Ba2BiInS5 (Cmc21); B3LYP; volume 29.3 Å³ per atom [observed: volume = 27.36 Å³/atom (293 K, diffraction)]
EuF3 (Pnma); rev-vdW-DF2; volume 12.9 Å³ per atom [observed: volume = 12.74 Å³/atom (diffraction)]
Re2C (P6_3/mmc); RPBE; volume 11.8 Å³ per atom
CsTmZnTe3 (Cmcm); GGA-PBE; volume 37.0 Å³ per atom [observed: volume = 34.86 Å³/atom (153 K, diffraction)]
Nb5Ge3 (I4/mcm); revTPSS; volume 16.4 Å³ per atom
cubic Sc2O3 (Ia-3); r²SCAN; volume 11.9 Å³ per atom [observed: volume = 11.89 Å³/atom (296 K, diffraction)]
alpha-CuSCN; GGA-PBE; volume 16.8 Å³ per atom [observed: volume = 16.53 Å³/atom (diffraction)]
beta-NaFeO2-type LiGaS2; PBE+D3; volume 19.6 Å³ per atom [observed: volume = 20.01 Å³/atom (diffraction)]
Cr2GaC (P6_3/mmc); RPBE; volume 11.5 Å³ per atom
Na2CdSnS4 (C2); BLYP; volume 29.0 Å³ per atom
AgTe (Pnma); revPBE (remark: it relaxed far from the starting structure); volume 28.6 Å³ per atom [observed: volume = 25.74 Å³/atom (diffraction)]
CsSbSe2 (P2_1/c); r2SCANh; volume 36.9 Å³ per atom [observed: volume = 35.65 Å³/atom (diffraction)]